First-principles data

- FeS2, (001)-oriented slab, roughly 8 Å in thickness, outermost S sites occupied by Te: r²SCAN electron affinity 4.21 eV
- InGa2Al2As5 in Cm: HSE06@PBE calculated band gap 1.21 eV
- TaMn2 Laves phase: PBE density of states within about 0.4 eV of the Fermi level 1.424 states/eV per atom
- Ge2SiN4 in Imma, neutral vacancy on the nitrogen sublattice (VN) (next to 2 Ge and 2 Si), 28-atom cell, chemical potentials of the pure elements: PBE+D3 (remark: doubtful: it includes the strain energy of another functional's geometry) formation energy 3.26 eV
- WMoSe4 in Cm: rev-vdW-DF2 calculated smallest direct gap 1.250 eV; vs measured: WMoSe4 (alloy, P63/mmc): smallest direct gap = 1.6 eV (80 K, reflectance)
- Cs2YAgF6 (110) in Fm-3m, film 13.3 angstroms in thickness: r²SCAN electron affinity 2.84 eV
- WS2 in P63/mmc, 2D form, 2-layer stack: PBE0@PBE ionization energy 5.86 eV; vs measured: WS2 (R3m): ionisation energy = 5.74 eV (film, 1 layer)
- beta-Y2Si2O7 in C2/m, (110) surface, 5.4 Å film: HSE06@PBE electron affinity 2.08 eV
- 3C-SiC (110), H-terminated 10.8 Å slab: r2SCAN+D3(BJ) electron affinity 3.10 eV
- Ni2Si (110) in Fm-3m, film 16.9 angstroms in thickness: PBE surface energy 1.54 J/m²
- L10 NiPt (110), film 7.6 angstroms in thickness: PBEsol density of states within about 0.2 eV of the Fermi level 1.637 states/eV per atom, spin polarisation near the Fermi level -45.29 %, largest spin moment on one atom 0.725 μB
- WVS2Se2 in P-6m2, arsenic replacing sulfur (As_S), 1 in every 8 substituted: PBE+D3(BJ) lattice constant a 3.225 Å, lattice constant c 12.12 Å, mean distance from the doped site to its 3 nearest neighbours 2.552 Å, change in volume per atom -0.368 %
- InS in R3m: HSE06@PBE calculated band gap 1.30 eV; vs measured: InS (orthorhombic, Pnnm): band gap = 2.11 eV (single crystal, 10 K, optical absorption)
- YAlGe in Cmcm: PBE (remark: doubtful: it includes the strain energy of another functional's geometry) formation energy -0.65 eV per atom
- ZrSSe in P-3m1, 2D form, layer number N = 1: PBE+D3(BJ) ionization energy 5.80 eV
- IrIn2 (010) in Fddd, film 7.5 angstroms in thickness: PBE mean distance to the nearest neighbour 2.716 Å, distance between the film's outermost nuclei 6.980 Å, shortest distance between two atoms 2.649 Å
- hexagonal ZnTe in P63mc: HSE06@PBE calculated band gap 2.25 eV; vs measured: ZnTe (P63mc): band gap = 2.3 eV (nanostructure, micro-photoluminescence of single nanowires at room temperature)
- SnSi2Ge3 (010) in Imm2, H-terminated 12.1 Å slab: HSEsol electron affinity 3.45 eV
- RuIr (11-20) in R-3m, film 5.4 angstroms in thickness: LDA work function 4.91 eV
- MoSSe in P-6m2, neutral vacancy on the sulfur sublattice (VS), 24-atom cell, chemical potentials of the pure elements: optB88-vdW formation energy 3.45 eV
- ScBi2FeO6 in R3: PBEsol (remark: not the ground state) largest spin moment on one atom 3.682 μB
- InGaSe2, 2D form: PBEsol (remark: doubtful) ionization energy 5.31 eV
- SnGeO4 in P2/c, nitrogen replacing oxygen (NO) (next to 1 Ge and 2 Sn), 1 in every 16 substituted: r²SCAN calculated widest gap near the Fermi level 2.153 eV, calculated gap between filled and empty levels 2.153 eV
- Hf2TiCN2 in Imm2, (010) surface, 9.0 Å film: r²SCAN work function 2.66 eV